[MACE-MPA-0 (machine-learned potential)] ordered Mg0.375Cd0.125Zn0.5S (Pm, no. 6): mean atomic volume = 22.0 Å3/atom
[DFT (PBEsol)] IrCo2Pt (C2/m), +2% biaxial strain in the (001) plane: lattice parameter a = 8.716 angstrom, cell parameter along the b axis = 2.699 angstrom, c = 4.550 angstrom, crystallographic density Dx = 15.99 g/cm3, mean nearest-neighbour distance = 2.580 angstrom, distance from platinum to the closest atom in its first coordination shell = 2.645 angstrom
[r2SCAN meta-GGA] Mo3Ti4N7 (C2/m): average DOS within approximately ±0.4 eV of the Fermi level = 0.342 states/eV per atom
[PBE+D3(BJ)] Li2HOI (Pnma, no. 62) (remark: doubtful): hole eff. mass (directional harmonic avg.) = 1.589 m0
[DFT (PBE)] Tb3Mn3Sn8 (Immm): mean atomic volume = 24.0 Å3/atom
[PBE+D3(BJ)] MoReS4 (P-3m1): mean atomic volume = 17.0 Å3/atom
[LAK] Ni2AgCu3 (Pm), +2.4% biaxial strain in the (001) plane, other dimensions held: calculated band-gap energy = 0.00 eV
[PBE+D3(BJ)] TaSbMo2O11 (R3m, no. 160): heat of formation = -2.00 eV/atom
[PET-OMat-S (machine-learned potential)] Rb2Mg2SbBi (P4mm, no. 99) (remark: without LO-TO splitting): highest optical phonon frequency at Γ = 239 cm-1
[HSE06 hybrid DFT] PdF2-type magnesium difluoride, at a pressure of 5 GPa: calculated band-gap energy = 9.67 eV; vs measured: MgF2 (P42/mnm) at ambient pressure: optical gap 11.8 eV (single crystal)
[DFT (PBEsol)] vanadium disilicide (VSi2) (I4/mmm, no. 139): lowest zone-center optical phonon frequency (negative if imaginary) = 307.0 cm-1
[r2SCAN meta-GGA] spinel dicobalt titanate (Fd-3m, no. 227): average DOS within approximately ±0.4 eV of the Fermi level = 0.522 states/eV per atom, DOS spin polarization near EF = -99.97 %, largest local spin magnetic moment μ_spin = 2.642 Bohr magnetons; vs measured: Co2TiO4 (alloy, Fd-3m): ordered moment 2.11 μB (for Co, 1.6 K, neutron powder diffraction)